Simulation summary

We ran r2SCAN0 on the holmium tin fluoride HoSnF7 (P2_1) and found that its volume is 14.5 A^3/atom.
We ran r2SCAN on Cu2SCl (Pmn2_1) and found that its volume is 18.7 A^3/atom.
When Be2(NH3)B2N2F4 (P3) is calculated with r2SCAN+rVV10, the volume is 10.2 A^3/atom.
We ran r2SCAN on Ga3Al (Cm) and found that its volume is 19.3 A^3/atom.
We ran r2SCAN+U on the thulium molybdenum oxide Tm2Mo2O7 (Cmc2_1) and found that its volume is 12.6 A^3/atom.
We ran r2SCAN on CuAl3SiAs4Se (P1) and found that its volume is 21.9 A^3/atom.
We ran HSE06 on zinc-blende cadmium telluride and found that its volume is 35.5 A^3/atom. Measurements on it find a volume of 34.01 Å³/atom (diffraction).
We ran r2SCAN on potassium hydride (P6_3/mmc) and found that its volume is 22.6 A^3/atom. Experiment gives KH (Fm-3m) a volume of 23.15 Å³/atom (diffraction).
When La3MnON4 (I4/mcm) is calculated with r2SCAN+U, the volume is 14.6 A^3/atom.
We ran r2SCAN on AlSb2O6 (P42/mnm) and found that its volume is 11.3 A^3/atom.
We ran r2SCAN on yttrium oxytelluride (C2/c) and found that its volume is 19.4 A^3/atom.
We ran r2SCAN on the calcium zinc silicide CaZn2Si2 (I4/mmm) and found that its volume is 17.9 A^3/atom.
When the copper silver phosphide CuAgP4 (Pc) is calculated with r2SCAN, the volume is 17.6 A^3/atom.
When Ga8Te7Se5 (P1) is calculated with r2SCAN+rVV10, the volume is 28.7 A^3/atom.
We ran HSE06 on the magnesium manganese molybdenum oxide MgMnMo3O8 (P6_3mc) and found that its volume is 11.2 A^3/atom.
We ran HSE06 on iridium diphosphide (P2_1/c) and found that its volume is 15.0 A^3/atom.
We ran r2SCAN+rVV10 on the bismuth niobium telluride Bi2Nb3Te5 (P1) and found that its volume is 29.6 A^3/atom.
We ran r2SCAN on the beryllium aluminum oxide BeAl10O16 (R3m) and found that its volume is 8.9 A^3/atom.
When the lithium calcium nitride LiCaN (Pna2_1) is calculated with r2SCAN, the volume is 14.0 A^3/atom.
We ran vdW-DF3-opt2 on Ba3Al2Si3 (P-62m) and found that its volume is 29.5 A^3/atom.
We ran r2SCAN on DyZrPb intermetallic (P4/nmm) and found that its volume is 26.7 A^3/atom.
When the titanium vanadium iron silicide TiVFe4Si2 (R-3m) (no spin) is calculated with r2SCAN, the volume is 11.0 A^3/atom.
When CdAlAsTe (P3m1) is calculated with HSE06, the volume is 28.2 A^3/atom.
When the sodium cadmium hafnium oxide Na2Cd3HfO6 (Fddd) is calculated with HSE06, the volume is 12.7 A^3/atom.
We ran PBEsol on lead metatantalate (Pnma) and found that its volume is 13.3 A^3/atom.
When the cesium bismuth oxide CsBiO3 (Pm-3m) is calculated with r2SCAN, the volume is 16.3 A^3/atom.
We ran r2SCAN on MnAl12 intermetallic (Im-3) and found that its volume is 15.9 A^3/atom.
We ran r2SCAN on the calcium gallium nitride CaGa2N2 (P6_3/mmc) and found that its volume is 13.2 A^3/atom.
We ran r2SCAN on ScGeSbTe4 (P21/m) and found that its volume is 31.8 A^3/atom.
When MnB4 (Immm) is calculated with r2SCAN, the volume is 7.3 A^3/atom. In the lab, MnB4 (C2/m) shows a volume of 7.33 Å³/atom (diffraction).
We ran r2SCAN+rVV10 on the lanthanum gold antimonide La3Au3Sb4 (I-43d) and found that its volume is 26.2 A^3/atom.
When Ni14O15 (I4/m) is calculated with r2SCAN, the volume is 9.2 A^3/atom.